Crystal; Symmetry; System; Theory; Remark; Result; measured
La₉Pd₄Pt₂; P1; -; SevenNet-l3i5 (machine-learned potential); -; E_f -0.78 eV per atom; -
ScAlO3; R3c; (11-20) surface, 10.1 Å film; PBE; -; ionization potential 6.76 eV; -
GaBS₂; P6̄m2; neutral B vacancy, 32-atom cell, from the pure elements; rev-vdW-DF2; -; defect formation energy 2.59 eV; -
strontium carbonate (SrCO₃); Pnma; (110) facet, 8.4 Å film; PBE; -; surface energy γ 0.59 J/m^2; -
In₄GaP₅; Cm; Pb substituting for In (site 4 of 4), 1 in 12; r2SCAN+rVV10; -; "calculated largest energy gap near the Fermi level 0.581 eV; calculated electronic gap between occupied and empty levels 0.000 eV"; undoped Ga0.2In0.8P (alloy, F-43m): band gap = 1.54 eV (single crystal, 300 K, direct, absorption)
Sr2HfRuO6; I4/m; (100) surface, 5.6 Å film; PBEsol; doubtful: the gap is so narrow that the bands may be crossed or inverted; calculated E_gap 0.09 eV; -
beta-gallium(III) oxide; -; (100) facet, 12.1 Å film; PBE+D3; -; electron affinity 5.05 eV; electron affinity = 4 eV (single crystal, (100) face, photoemission spectroscopy)
Sc4Sb3AsSe8Te4; R3m; -; PBE; doubtful: it includes the strain energy of another functional's geometry; mixing energy relative to ScSbSe₂Te and ScAsSe₂Te in the R3m structure -0.299 meV per atom; -
wurtzite cadmium telluride; -; (101̄0) facet, 15.9 Å film; PBEsol; -; "mean nearest-neighbour distance 2.782 angstrom; slab thickness between the outermost nuclei 13.78 angstrom; shortest nearest-neighbor distance 2.706 angstrom"; -
ScNi₂Si₂; I4/mmm; (100) facet, 3.8 Å film; PBE; -; surface energy γ 1.76 J/m^2; -
Li2AlGaI8; I-42m; -; PET-OMAD-S (machine-learned potential); doubtful: it includes the strain energy of another functional's geometry; mixing energy relative to LiGaI₄ and LiAlI₄ in the P4̄m2 structure -3.095 meV per atom; -
Zr₃S₂Se₂Te₂; C2; -; r2SCAN+D3(BJ); -; E_f -1.49 eV per atom; -
Hf₂ZrWC₄; C2/m; -; PBEsol; -; density of states within about 0.2 eV of the Fermi energy 0.292 states/eV per atom; -
MoReS₂Te₂; Imm2; P substituting for S (next to 2 Mo and 1 Re), 1 in 8; AM05; -; density of states within about 0.4 eV of the Fermi energy 0.473 states/eV per atom; -
Ta; -; (001) film, about 10 Å thick, with Fe for the outermost Ta; PBE; doubtful; largest local magnetic moment (spin contribution) 1.963 μB; -
titanium monosilicide (TiSi); Cmmm; (010) facet, 12.6 Å film; PBEsol; -; WF 3.41 eV; -
Pb₂CdS₂Se; P3m1; Bi substituting for Cd, 1 in 4; SevenNet-0 (machine-learned potential); -; substitutional energy 0.29 eV; -
TaNb₂Al₉; Immm; neutral interstitial H, 36-atom cell; PBEsol; doubtful: the average over energy may be far from the value at the Fermi level itself, and can even change the other way; density of states within about 0.4 eV of the Fermi energy 0.185 states/eV per atom; -
Fe2Co; Fmmm; -; PBEsol; doubtful; density of states within about 0.2 eV of the Fermi energy 0.795 states/eV per atom; -
WMoSe₂Te₂; Pm; Sb substituting for Se (site 3 of 4), 25% Sb; r2SCAN+rVV10; -; density of states within about 0.4 eV of the Fermi energy 0.353 states/eV per atom; -
PdNiSi₂; Pmn2₁; (010) facet, 16.1 Å film; vdW-DF2; -; WF 4.80 eV; -
GeSc₂SeTe₃; Imm2; (010) facet, 8.7 Å film; r2SCAN; -; electron affinity 4.16 eV; -
Sn2Ge4Se3Te3; Cm; (010) surface, 18.8 Å film; HSE06@PBE; -; calculated direct band gap 0.711 eV; -
B2 AlRh; Pm-3m; -; PBE; -; density of states within about 0.4 eV of the Fermi energy 0.299 states/eV per atom; -